| Crystal | Space group | Case | Method | Remark | Result | lab value |
|---|---|---|---|---|---|---|
| ilmenite-type CuO3V | No. 148 | - | r2SCAN+rVV10 | - | magnetic moment per atom 0.00 μB/atom | - |
| Ga3AlP4 | P-43m | - | DD-r2SCANH with spin-orbit coupling | - | computed energy band gap 2.40 eV | - |
| tetragonal AgBi2Y | No. 129 | (0 0 1) face | RPBE | on the Y side of (001), O next to Y, H to Bi and Y | Ea(H2O(g) dissociative adsorption, RPBE) 0.24 eV; ΔE‡(H2O* dissociation, RPBE) 0.84 eV; H2O dissociation TS energy (RPBE) 0.24 eV; final-state energy EFS for H2O dissociation (adjacent fragments, RPBE) -0.35 eV | - |
| monoclinic IrSbSe4 | No. 12 | - | r2SCAN+rVV10 | - | bulk modulus 40 GPa | - |
| triclinic Ge7O40Sn24Ti | No. 1 | - | r2SCANh | - | computed band gap including spin-orbit coupling 2.39 eV; density ρ 5.66 g/cm3; energy above the convex hull of competing phases 106 meV/atom | - |
| Y2Co2Si2C | C2/m | - | r2SCAN | - | bulk modulus 127 GPa | - |
| Na4OBr2 | I4/mmm | - | r2SCAN+rVV10 | - | depth of the in-gap state of the self-trapped hole 1.53 eV; hole self-trapping energy 0.624 eV | - |
| orthorhombic CdGaNO | No. 29 | - | HSE06 | - | computed energy band gap 1.67 eV | - |
| Ba2Ga6O11 | Pnnm | - | r2SCAN | - | mean atomic volume 13.6 Å^3/atom | - |
| BaCa2RuO5 | Immm | - | r2SCAN | - | maximum magnetic moment on an individual atom 1.08 μB; saturation magnetic polarisation Js 0.00 T; magnitude of the spin polarization at the Fermi level 0.00 %; E(lowest non-FM order) − E(FM) -9 meV per magnetic atom | - |
| CuHgTe2 | I-42d | - | HSE06+D3 | - | mean atomic volume 27.9 Å^3/atom | - |
| kermesite (antimony oxysulfide) | - | (1 0 -1) face | r2SCAN+D4 | - | E_surf 0.18 J m⁻² | - |
| tetragonal AsInS4 | No. 82 | - | a fit to the RPA's screening (on r2SCAN's bands) | - | range-separation parameter μ 1.21 Å⁻¹ | - |
| rhombohedral Li2Ni15Sr2 | No. 166 | - | r2SCAN | - | formation energy -0.01 eV atom⁻¹ | - |
| hexagonal Bi3NiTh5 | No. 193 | (21-30) face, spin polarisation off | r2SCAN | - | E_surf 0.88 J m⁻² | - |
| Ag2HgGeTe4 | I-4 | - | HSE06+D3 | - | computed direct band gap 0.69 eV; computed band gap including spin-orbit coupling 0.43 eV; density ρ 6.77 g/cm3; energy above the convex hull of competing phases 27 meV/atom | - |
| orthorhombic CdGeS4Sr | No. 40 | - | HSE06 | - | computed energy band gap 3.40 eV | band gap 2.6 eV (powder) |
| tetragonal PbPd5Si | No. 123 | (1 1 3) face | r2SCAN | - | WF 4.51 eV | - |
| tetragonal CuNi3 | No. 139 | (1 1 2) face | r2SCAN | - | O adsorption energy (r2SCAN) -0.05 eV; C adsorption energy (r2SCAN) 2.12 eV; r2SCAN adsorption energy of C relative to that of O 2.169 eV | - |
| Ho5SiS4 | I4/m | (001) surface | RPBE | on (001), next to Ho and Si | ΔE‡(N2* dissociation, RPBE) 1.74 eV; Ea(N2(g) dissociative adsorption, RPBE) 1.50 eV; final-state energy EFS for N2 dissociation (adjacent fragments, RPBE) -0.73 eV; N2 dissociation TS energy (RPBE) 1.503 eV | - |
| DyFe6Ge6 | Cmcm | (010) surface | r2SCAN | - | r2SCAN energy change on adsorption of H2O without dissociation -0.94 eV | - |
| LaInO | P4/nmm | - | r2SCAN | - | formation energy -2.28 eV atom⁻¹ | - |
| hexagonal B2KPt6Tl | No. 191 | - | r2SCAN+rVV10 | - | density ρ 15.52 g/cm3; energy above the convex hull of competing phases -19 meV/atom; cohesive energy Ec 5.57 eV atom⁻¹; N(EF) 0.24 per eV per atom | - |
| cubic Mo3NZn3 | No. 227 | - | r2SCAN | - | magnetic moment per atom 0.00 μB/atom | - |
| Cu2ZnIn2S5 | Cm | - | r2SCAN | - | mean atomic volume 20.9 Å^3/atom | - |
| hexagonal RbTe2Y | No. 194 | - | r2SCAN | - | mean atomic volume 37.6 Å^3/atom | - |
| Heusler AlFe2Ti | - | (1 0 0) face | RPBE | - | RPBE-calculated hydrogen adsorption energy ΔE_H* -0.49 eV; RPBE-calculated adsorption energy E_ads for CH3 0.54 eV; H adsorption energy minus CH3 adsorption energy (RPBE) -1.04 eV | - |
| orthorhombic GeNbRh | No. 62 | - | r2SCAN | - | bulk modulus 221 GPa | - |
| monoclinic S3Tl3Y | No. 11 | - | HSE06 | - | magnetic moment per atom 0.00 μB/atom | - |
| inverse perovskite CInTi3 | - | (1 0 0) face | the study of adsorption in HSE06 (starting from r2SCAN's structures) | - | HSE06 adsorption energy of H -0.94 eV | - |
| trigonal LaO6SbZr | No. 149 | - | HSE06 | - | computed direct band gap 5.06 eV; computed band gap including spin-orbit coupling 5.05 eV | - |
| dolomite-type SrSn(BO3)2 | R-3 | - | r2SCAN+rVV10 | - | density ρ 4.56 g/cm3; energy above the convex hull of competing phases -5 meV/atom; cohesive energy Ec 6.19 eV atom⁻¹ | - |